{"compound": "Rh₂Ni₃", "space_group": "I4/mmm, No. 139", "method": "PET-OMat-S (machine-learned potential)", "elastic modulus C44 [GPa]": 139.9, "Poisson's ratio ν_H in the Hill approximation": 0.308, "longitudinal acoustic velocity (polycrystalline average) [km/s]": 5.670, "aggregate shear-wave velocity V_S [km/s]": 2.987, "elastic-constant Debye temperature T_D [K]": 431.8}
{"compound": "chalcopyrite silver gallium disulfide", "space_group": "I-42d, No. 122", "system": "-4.5% biaxial strain in the (001) plane", "method": "r2SCAN", "remark": "without LO-TO splitting", "top zone-centre optical mode [cm^-1]": 371, "measured": "unstrained AgGaS2 (I-42d): highest zone-centre phonon = 368.3 cm⁻¹ (E(TO) mode)"}
{"compound": "LaZnGe₃", "space_group": "I-4m2, No. 119", "method": "HSE06", "volume [A^3/atom]": 21.3}
{"compound": "HgAlSbTe", "space_group": "R3m, No. 160", "method": "PET-OMAD-S+D3(BJ) (machine-learned potential)", "Hill-averaged shear modulus G_H [GPa]": 17.38, "Hill Young's modulus E_H [GPa]": 46.74, "elastic modulus C11 [GPa]": 75.26, "elastic modulus C12 [GPa]": 35.88, "elastic modulus C13 [GPa]": 35.26, "elastic modulus C33 [GPa]": 90.70}
{"compound": "PdCuO₂", "space_group": "R-3m, No. 166", "method": "LDA", "ΔE_f [eV atom⁻¹]": -0.70}
{"compound": "IrSbTe", "space_group": "Pca21", "method": "r2SCAN", "remark": "without LO-TO splitting", "top zone-centre optical mode [cm^-1]": 209}
{"compound": "TaNbAu₁₀", "space_group": "C2/m, No. 12", "method": "r2SCAN+D3(BJ)-ATM", "ΔE_f [eV atom⁻¹]": 0.05}
{"compound": "Hf₂BC", "space_group": "Amm2, No. 38", "method": "rVV10", "volume [A^3/atom]": 12.5}
{"compound": "titanium nickelide", "space_group": "Pnma, No. 62", "method": "vdW-DF-cx", "ΔE_f [eV atom⁻¹]": -0.42, "measured": "TiNi (phase not stated): formation enthalpy = -15.9 kcal/mol (298 K)"}
{"compound": "FrLiZnTeSe", "space_group": "C2221", "method": "PBEsol", "m_e* [m0]": 0.15}
{"compound": "BaSbSi", "space_group": "P-6m2, No. 187", "system": "on the lattice of BaGeSi", "method": "HSE06", "remark": "doubtful", "⟨v_F⟩ [10⁵ m/s]": 7.266}
{"compound": "ZrTi2AlIn2", "space_group": "I4/mmm", "method": "PET-OMat-S (machine-learned potential)", "bulk elastic modulus [GPa]": 93}
{"compound": "Hf2TaN2", "space_group": "R3m", "method": "r2SCAN", "volume [A^3/atom]": 13.3}
{"compound": "indium orthophosphate", "space_group": "F-43m, No. 216", "method": "rSCAN", "volume [A^3/atom]": 22.2, "measured": "InPO4 (Cmcm): volume = 11.75 Å³/atom (diffraction)"}
{"compound": "Cu₃GeN", "space_group": "Pm-3m, No. 221", "method": "PET-MAD-S 1.6 (machine-learned potential)", "Hill-averaged shear modulus G_H [GPa]": 19.60, "Hill Young's modulus E_H [GPa]": 55.92, "elastic modulus C11 [GPa]": 175.9, "elastic modulus C12 [GPa]": 101.7, "elastic modulus C44 [GPa]": 12.41, "Poisson's ratio ν_H in the Hill approximation": 0.426}
{"compound": "Ag2ZnSnS4", "space_group": "Pc", "method": "HSE06", "calculated E_g^dir [eV]": 1.831}